Calculations on TiCuAl₂ [I4̄m2, #119] with PBEsol yield a lowest optical phonon at the zone centre (negative if imaginary) of 165.8 cm⁻¹, a resistivity from phonons at 300 K (in the basal plane) of 38.00 μΩ cm, a resistivity from phonons at 300 K (along c) of 27.64 μΩ cm, an electron-phonon coupling constant λ of 0.654 and an electrons' mean free path at 300 K of 3.253 nm. With GAM, we obtain for Cr₆S [P3̄1m, #162] a lowest optical phonon at the zone centre (negative if imaginary) of 100.9 cm⁻¹. Calculations on LaPd₄Ag₂ [I4/mmm, #139] with PBEsol yield a lowest optical phonon at the zone centre (negative if imaginary) of 63.58 cm⁻¹, a resistivity from phonons at 300 K (in the basal plane) of 17.93 μΩ cm, a resistivity from phonons at 300 K (along c) of 18.96 μΩ cm, an electron-phonon coupling constant λ of 0.220 and an electrons' mean free path at 300 K of 11.39 nm. Measurements on Pb2ScTaO6 (perovskite) find a refractive index of 2.589 (single crystal, at 457 nm, prism critical angle). Calculations on Pb₂ScTaO₆ [P4/mmm, #123] with PBEsol yield a lowest optical phonon at the zone centre (negative if imaginary) of -132.5 cm⁻¹, a mean electronic relative permittivity of 7.099 and a long-wavelength refractive index (mean over directions) of 2.664. When SnS (Pnma) at ambient pressure is measured, the thermal conductivity is 2.42 W/(m K) (single crystal, 300 K, light flash and DSC). Calculations on α-SnS [Pnma, #62] (external pressure of 2 GPa) with r2SCAN yield a lowest optical phonon at the zone centre (negative if imaginary) of 43.59 cm⁻¹, a mean lattice thermal conductivity at 300 K of 2.762 W/(m K) and a mean lattice thermal conductivity at 300 K with a single isotope of each element of 2.833 W/(m K). Calculations on Ba₂BiNbO₆ [R3̄, #148] (+1% isotropic strain within the (0001) plane) with r2SCAN+D3(BJ)-ATM yield a lowest optical phonon at the zone centre (negative if imaginary) of -26.70 cm⁻¹, a mean electronic relative permittivity of 5.486, a long-wavelength refractive index (mean over directions) of 2.342 and a birefringence (extraordinary less ordinary index) of -0.027. With PBEsol, we obtain for MgZn₂P₂ [P3̄m1, #164] a lowest optical phonon at the zone centre (negative if imaginary) of 97.20 cm⁻¹. With PET-OMAD-S (machine-learned potential), we obtain for ordered Cd₀.₂₅Hg₀.₅Zn₀.₂₅S [P3m1, #156] a lowest optical phonon at the zone centre (negative if imaginary) of 21.01 cm⁻¹, a mean lattice thermal conductivity at 300 K of 1.393 W/(m K), a lattice thermal conductivity across the c axis at 300 K of 1.619 W/(m K), a lattice thermal conductivity along the c axis at 300 K of 0.939 W/(m K) and a mean lattice thermal conductivity at 300 K with a single isotope of each element of 1.408 W/(m K). Calculations on RbAlC₂O₆ [R3̄, #148] with HSE06 yield a lowest optical phonon at the zone centre (negative if imaginary) of 86.09 cm⁻¹. With r2SCAN, we obtain for L12 Fe₃Pt [Pm3̄m, #221] a lowest optical phonon at the zone centre (negative if imaginary) of 117.2 cm⁻¹. With PBEsol, we obtain for TaMn3Ge2C2 [P3m1] a lowest optical phonon at the zone centre (negative if imaginary) of 83.07 cm⁻¹. Calculations on ordered SrZn₀.₅Cd₁.₅PbSi [C2, #5] with r2SCAN yield a lowest optical phonon at the zone centre (negative if imaginary) of -30.69 cm⁻¹.